First-principles data

ScNi3Ga2 (P63/mmc), (10-10) surface, 7.0 Å film | r²SCAN+rVV10 | theoretical band gap 0.00 eV
monoclinic SnMoS3Se (#12), atomically thin sheet, 2-layer | rVV10 | theoretical band gap 0.00 eV
In4HgSe3 (Pmn21) | DFT-HSE06 | electronic DOS in a window of about ±0.4 eV centered on the Fermi energy 0.043 states/eV per atom
tetragonal Pt4Ni3PdAu4Ga4 (#107) | HSE12s | average volume per atom 14.5 Å^3/atom
Mg2Ru2Sn, (100) thin film, about 10 Å thick, orientation given in the ordered crystal's axes, with silver in place of the outermost magnesium | DFT-r2SCAN | near-EF spin polarization -11.25 % | highest spin moment of any atom 1.359 μB
tetragonal TaRu2RhAl2 (#99), neutral Rh-on-Al antisite defect (next to 5 Al, 4 Rh, 4 Ru and 1 Ta), 48-atom cell, chemical potentials of the pure elements | r²SCAN+SOC (remark: doubtful: it includes the strain energy of another functional's geometry) | formation energy 2.33 eV
orthorhombic FeCo2Al8 (#71), neutral Co vacancy, periodic cell with 33 atoms | PBEsol+DMFT (remark: not the ground state) | maximum long-time d-shell magnetic moment in the paramagnetic phase 0.639 μB | max. d-shell μ_inst 1.741 μB
tetragonal V4CrMn3 (#123), Mo substituting for Cr, substitution level 1/4 | HISS (remark: doubtful: the average over energy may be far from the value at the Fermi level itself, and can even change the other way) | electronic DOS in a window of about ±0.4 eV centered on the Fermi energy 0.324 states/eV per atom
Fr2KRuF6 (Fm-3m), neutral Ru interstitial, 30-atom cell, from the pure elements | DFT-PBEsol | formation energy 6.58 eV
tetragonal RhAu2Zn3 (#123) | GAM | electronic DOS in a window of about ±0.2 eV centered on the Fermi energy 0.257 states/eV per atom
tetragonal CaB2C2(1 0 0) (#140), 5.3 Å thick | HSE12 | theoretical lowest direct bandgap 3.024 eV
tetragonal Ga2Sn2Bi(1 0 1) (#139), 11.2 Å thick | PBEsol+D3(BJ) | work function Φ 4.24 eV
monoclinic SrPd3P (#12), Cd substituting for Pd (12-fold site), substitution level 1/18 | DFT (LDA) (remark: doubtful: it includes the strain energy of another functional's geometry) | substitution energy 0.85 eV
tetragonal MgInAl (#107), neutral Mg-on-Al antisite defect, periodic cell with 27 atoms | HISS | electronic DOS in a window of about ±0.4 eV centered on the Fermi energy 0.372 states/eV per atom
tetragonal ordered In0.4Ga0.6Sb(1 0 0) (#119), 6.7 Å thick | DFT-PBEsol | surface energy γ 0.52 J m⁻²
orthorhombic SrCaSn (#62) | DFT-HSE06 | ρ_calc 3.863 g cm⁻³ | average nearest-neighbour interatomic distance 3.298 Å | unit-cell edge length a 8.469 Å | lattice constant b 5.178 Å | c 9.661 Å | average distance between Sr and its 16 nearest neighbours 3.996 Å; vs experiment: a = 8.421, b = 5.168, c = 9.685 Å (single crystal, single-crystal X-ray diffraction, on the paper's own axes)